DFT results

W5 Y1 (P2/m) was studied in r²SCAN, where its density of states within about 0.4 eV of the Fermi level equals 0.622 states/eV per atom and its highest zone-centre vibration of the computed cell equals 256.3 cm⁻¹. Within SevenNet-0 (machine-learned potential), gold (I4/mmm) is found to have a volume of 18 Å³/atom. As measured, Au (Fm-3m) has a volume of 16.96 Å³/atom (diffraction). Within PET-OMat-S+D3(BJ) (machine-learned potential), ordered Sc0.2Al0.8N (I-4m2) is found to have a lowest optical phonon at the zone centre (negative if imaginary) of 145.2 cm⁻¹, a mean lattice thermal conductivity at 300 K of 104.2 W/(m K), a lattice thermal conductivity across the c axis at 300 K of 133.9 W/(m K) and a mean lattice thermal conductivity at 300 K with a single isotope of each element of 104.3 W/(m K). Within OFR2, Ge4 Mn1 (Im-3m) is found to have a volume of 18 Å³/atom. Co1 Fe1 Ni2 (P4/mmm) (biaxial ε∥ = +1%, (001) plane) was studied in SCAN, where its net moment equals 1.5 μB/atom. Within mBJ, Ag1 Ga1 Mg2 Se4 (I-42m) ([100]–[001] shear strain: +3.38%) is found to have a computed smallest direct gap of 2.562 eV. Within GGA-PBEsol, RhPd5 (P4/mmm) is found to have a computed band gap of 0.0 eV. Within r²SCAN+D3(BJ), aluminium monotelluride (F-43m) is found to have an energy of formation of 0.1 eV/atom. ZrTiSi (I4/mmm) (+1.2% biaxial strain in the (001) plane) was studied in GGA-PBEsol, where its volume equals 17 Å³/atom. Within HSE, Ag2 Al1 Cu1 (Pmmm) is found to have a lowest optical phonon at the zone centre (negative if imaginary) of 80.07 cm⁻¹. Ir1 Mo1 Ti1 W1 (F-43m) was studied in HSE (remark: doubtful: it includes the strain energy of another functional's geometry), where its energy of formation equals -0.4 eV/atom. Within GGA-PBEsol, N1 V3 (P6_322) (remark: without LO-TO splitting) is found to have a top optical phonon of 713 cm-1. Within HSE06+D3(BJ), tellurium (Fmmm) is found to have a computed band gap of 0.0 eV. Measurements on Te (P3121) find a band gap of 0.34 eV (crystalline Te). Within GGA-PBEsol, Cd2 Cu1 (I4/mmm) (remark: without LO-TO splitting) is found to have a top optical phonon of 165 cm-1. ordered CaSn0.5Ge0.5Se2 (P2/m) (-2.25% equibiaxial strain in (001), other strain components zero) was studied in HSE, where its lowest optical phonon at the zone centre (negative if imaginary) equals 14.81 cm⁻¹. C3 Ca3 Se1 (P-6m2) was studied in HSE, where its lowest optical phonon at the zone centre (negative if imaginary) equals 88.92 cm⁻¹. In3GaN2As2 (Cm) was studied in PET-MAD-S 1.6+D3(BJ) (machine-learned potential) (remark: without LO-TO splitting), where its top optical phonon equals 540 cm-1. Cl4 Po1 Te3 (Cm) was studied in rVV10, where its bulk modulus equals 22 GPa. Within GGA-PBEsol, Al1 Mg3 Ti4 (P4/mmm) (using the Mg3Sc4Al cell parameters) (remark: doubtful) is found to have a density of states within about 0.2 eV of the Fermi level of 1.087 states/eV per atom and a spin polarisation near the Fermi level of 21.08 %. Ni1 Ti2 V1 (P4/mmm) was studied in r²SCAN, where its volume equals 14 Å³/atom. Within GGA-PBEsol, C1 Ga2 N1 V4 (P-3m1) is found to have an energy of formation of -0.8 eV/atom. Within r²SCAN, As6 Ga7 P1 (I-4m2) is found to have a density of 5.135 g/cm³, a mean distance to the nearest neighbour of 2.436 Å, a lattice constant a of 3.988 Å, a lattice constant c of 39.39 Å and a mean distance from the As site to its 4 nearest neighbours of 2.448 Å. Within HSE, half-Heusler HfPdSn is found to have a volume of 21 Å³/atom. In experiments on HfPdSn (F-43m), the volume is 20.83 Å³/atom (diffraction). Within BEEF-vdW, gallium sesquioxide (R3m) (biaxial ε∥ = -1%, (0001) plane) is found to have a volume of 11 Å³/atom. Experiment gives unstrained Ga2O3 (C2/m) a volume of 10.44 Å³/atom (273 K, diffraction).